Calculated properties

hexagonal WMnN2 [#194], Sn replacing W, 1 in 8 / DFT (PBEsol) / substitution energy: 4.90 eV
hexagonal In3BN4 [#186] / GFN1-xTB (tight binding) / B_0: 106 GPa
orthorhombic SrGeOSe2 [#19], (100) surface, 4.6 Å film / SevenNet-l3i5+D3(BJ) (machine-learned potential) / E_surf: 0.44 J m⁻²
A15 Nb3Pb [Pm-3n] / PET-MAD-S 1.6 (machine-learned potential) / average volume per atom: 19.3 Å³ per atom [lab value: volume 18.30 Å³/atom (diffraction)]
Mg3Y2Si3N8 [Pm], Al substituting for Si (site 2 of 2), 1 in 6 / r2SCAN0 / computed width of the largest electronic gap close to E_F: 2.539 eV / computed energy gap between occupied and unoccupied states: 0.000 eV / total spin magnetic moment of the cell: 1 Bohr magnetons / maximum atom-resolved spin moment: 0.366 Bohr magnetons
Pt4NiGa [Cmmm], (010) surface, 11.1 Å film / DFT (r2SCAN) / E_surf: 1.70 J m⁻²
trigonal BiCdRbBr6 [#149] / DFT (LDA) (remark: doubtful: it relaxed to a cell whose proportions differ from the given one's by over 8%) / formation enthalpy: -1.27 eV/atom
Pb5Se2Te3 [R-3m], (11-20) surface, 8.9 Å film / DFT (LDA) (remark: doubtful: it includes the strain energy of another functional's geometry) / E_surf: 0.41 J m⁻²
rhombohedral VZr3S8 [#166], atomically thin sheet, 1 layer / rVV10 / cleavage energy E_cl: 0.35 J m⁻²
orthorhombic Y2Mg [#63], (001) surface, 10.8 Å film / SG4 / work function: 3.38 eV
CaOBr [C2/m], sheet, 1 layer / rVV10 / ionization energy: 7.45 eV
ZnAlGaSeTe3 [P1] / DFT (PBEsol) / computed band gap: 1.24 eV
Ca3N2 [P-3m1], (11-20) surface, 7.7 Å film / r2SCAN+rVV10 / conduction band minimum below the vacuum level: 2.03 eV
orthorhombic CsO4I [Pnma], (001) surface, 7.2 Å film / hybrid DFT (HSE06) / computed band gap: 4.96 eV
monoclinic AgRhP2O8 [#12], neutral vacancy on the P sublattice, 36-atom cell / HSE12s / total spin magnetic moment of the cell: 1 Bohr magnetons / maximum atom-resolved spin moment: 0.893 Bohr magnetons
VFe2Sn2Pb [Cmmm] / DFT (r2SCAN) / total magnetic moment per atom: 1.08 μ_B/atom